{"compound": "B1 K2 Na1 P2", "space_group": "No. 12", "method": "PBE", "calculated least direct gap [eV]": 1.82}
{"compound": "Ba1 Fe2 Se3", "space_group": "No. 38", "lab value": "Ba1 Fe2 Se3 (Pnma): band gap 0.25 eV (single crystal, 300 K, optical conductivity onset from reflectivity)", "method": "HSE06", "calculated least direct gap [eV]": 2.06}
{"compound": "Au1 Cs1 O2", "space_group": "No. 63", "method": "r2SCANh", "calculated least direct gap [eV]": 3.26, "density [g/cm³]": 6.13, "energy above competing phases [meV/atom]": -123}
{"compound": "chalcopyrite NaPN2", "space_group": "I-42d", "method": "HSE06", "calculated least direct gap [eV]": 6.31, "density [g/cm³]": 3.17}
{"compound": "B-type Sm₂O₃", "lab value": "Sm2O3 (B-form, C2/m): optical gap 5.04 eV (film, 298 K, UV absorption edge)", "method": "HSE06", "remark": "4f levels left out", "calculated least direct gap [eV]": 5.46}
{"compound": "antifluorite Na₂S", "method": "HSE06", "calculated least direct gap [eV]": 3.57}
{"compound": "Co1 K5 O2 Se1", "space_group": "No. 123", "method": "r2SCAN+rVV10", "calculated least direct gap [eV]": 0.78}
{"compound": "Al2 As3 K1 Zn1", "space_group": "No. 131", "method": "HSE06", "calculated least direct gap [eV]": 1.00}
{"compound": "Cs2 F6 K1 Ti1", "space_group": "No. 139", "method": "r2SCAN", "calculated least direct gap [eV]": 0.92}
{"compound": "Ag2MgSnS4", "space_group": "P-42m", "method": "HSE06", "calculated least direct gap [eV]": 1.60}
{"compound": "Br6 Cu1 Rb2 Rh1", "space_group": "No. 87", "method": "HSEsol", "calculated least direct gap [eV]": 1.88, "density [g/cm³]": 5.00, "energy above competing phases [meV/atom]": 59}
{"compound": "Cd1 K2 N12", "space_group": "No. 82", "method": "r2SCAN", "calculated least direct gap [eV]": 3.52}
{"compound": "Cl2 F3 H1 P2", "space_group": "No. 1", "method": "r2SCAN", "calculated least direct gap [eV]": 4.23}
{"compound": "BaSr2MgSi2O8", "space_group": "P-3m1", "method": "HSE06", "calculated least direct gap [eV]": 6.83, "density [g/cm³]": 4.71, "energy above competing phases [meV/atom]": -4}
{"compound": "Lu1 Se2 Tl1", "space_group": "No. 166", "method": "HSE06", "calculated least direct gap [eV]": 2.49}
{"compound": "B1 Mn1 O3", "space_group": "No. 148", "method": "r2SCAN+U", "calculated least direct gap [eV]": 0.98}
{"compound": "SrCrHO2", "space_group": "P4/mmm", "method": "HSE06", "calculated least direct gap [eV]": 2.69}
{"compound": "Al4 P2 S1 Si1", "space_group": "No. 121", "method": "HSE06+D3", "calculated least direct gap [eV]": 2.15, "density [g/cm³]": 2.34, "energy above competing phases [meV/atom]": 74}
{"compound": "Br3 H4 N1", "space_group": "No. 8", "method": "HSE06", "calculated least direct gap [eV]": 2.82}
{"compound": "F8 Sn1 Ti1", "space_group": "No. 5", "method": "HSE06", "calculated least direct gap [eV]": 6.42}
{"compound": "tetragonal TlSe", "lab value": "smallest direct gap 1.05 eV (along c, polarised optical measurement)", "method": "HSE06", "calculated least direct gap [eV]": 1.08}
{"compound": "H3 O3 V1", "space_group": "No. 9", "method": "r2SCAN+U+rVV10", "calculated least direct gap [eV]": 1.36}
{"compound": "Fr2 S3 Si1", "space_group": "No. 12", "method": "r2SCANh", "calculated least direct gap [eV]": 3.99, "calculated band gap with spin-orbit coupling [eV]": 3.98, "density [g/cm³]": 4.47, "energy above competing phases [meV/atom]": -123}
{"compound": "Mg1 S2 Zn1", "space_group": "No. 33", "method": "r2SCAN", "calculated least direct gap [eV]": 3.49}
{"compound": "Ca1 N2 Sn1", "space_group": "No. 166", "lab value": "band gap 2.3 eV (UV-vis diffuse reflectance)", "method": "HSE06", "calculated least direct gap [eV]": 2.83}
{"compound": "PbThO2(TeO3)", "space_group": "Cm", "method": "r2SCANh", "calculated least direct gap [eV]": 4.20, "density [g/cm³]": 8.01}
{"compound": "Co1 O2", "space_group": "No. 122", "method": "r2SCAN+U", "calculated least direct gap [eV]": 1.71}
{"compound": "Cs2HgPdBr6", "space_group": "I4/mmm", "method": "HSEsol", "calculated least direct gap [eV]": 2.48, "density [g/cm³]": 5.15, "energy above competing phases [meV/atom]": 5}
{"compound": "elpasolite Cs₂KVF₆", "method": "r2SCAN", "calculated least direct gap [eV]": 1.03}
{"compound": "rhombohedral Al₄C₃", "method": "r2SCAN", "calculated least direct gap [eV]": 2.40}
{"compound": "Au2 Nb1 Rb1 Te4", "space_group": "No. 3", "system": "spin polarization neglected", "method": "HSE06", "calculated least direct gap [eV]": 1.28, "density [g/cm³]": 6.02}
{"compound": "Li2 S3 Ti1", "space_group": "No. 12", "method": "HSE06", "calculated least direct gap [eV]": 1.74}